Computed values

DFT (PBE) run on CuPt-ordered Ga2PAs finished: atomic volume = 23 Å³ per atom
r2SCAN meta-GGA run on LaY4N5 [R-3m, #166], +1% biaxial strain in the (0001) plane finished: atomic volume = 16 Å³ per atom
MACE-MPA-0 (machine-learned potential) run on FeSi-type CrSi finished: atomic volume = 13 Å³ per atom; vs experiment: volume = 12.33 Å³/atom (diffraction)
r2SCAN meta-GGA run on rutile HfO2 [P42/mnm] finished: atomic volume = 13 Å³ per atom; vs experiment: HfO2 (P21/c): volume = 11.53 Å³/atom (diffraction)
DFT-LDA run on Cd6Sn2Se7Te [Pm, #6] finished: atomic volume = 23 Å³ per atom
TPSS run on CdHgSeTe [P3m1, #156] finished: atomic volume = 33 Å³ per atom
DFT (PBEsol) run on InGa3Al2P6 [Cm, #8] finished: atomic volume = 21 Å³ per atom
DFT (PBEsol) run on In3AsSb2 [I-4m2] finished: atomic volume = 32 Å³ per atom
rev-vdW-DF2 run on Sc2Ge2Te5 [P-3m1, #164] finished: atomic volume = 29 Å³ per atom
PET-OMat-S (machine-learned potential) run on AuLi5Cl6 [R3, #146] finished: atomic volume = 22 Å³ per atom
DFT (PBE) run on Mn2FeGe [Ama2, #40], -3% uniaxial strain along [001] finished: atomic volume = 12 Å³ per atom
r2SCAN meta-GGA run on GeSi7 [Pm, #6], -1.2% uniaxial strain along [001] finished: atomic volume = 20 Å³ per atom
revPBE run on anatase TiO2 [I41/amd, #141], -2% uniaxial strain along [001] finished: atomic volume = 12 Å³ per atom; vs experiment: unstrained TiO2 (I41/amd): volume = 11.17 Å³/atom (diffraction)
DFT-LDA run on AuSbTe2 [P3m1, #156] finished: atomic volume = 34 Å³ per atom
DFT-LDA run on tetragonal ZrOS finished: atomic volume = 13 Å³ per atom; vs experiment: ZrOS (P213): volume = 15.40 Å³/atom (diffraction)
PET-MAD-S 1.6+D3(BJ) (machine-learned potential) run on Mo2S3Se [Pmn21, #31], +3% biaxial strain in the (010) plane finished: atomic volume = 19 Å³ per atom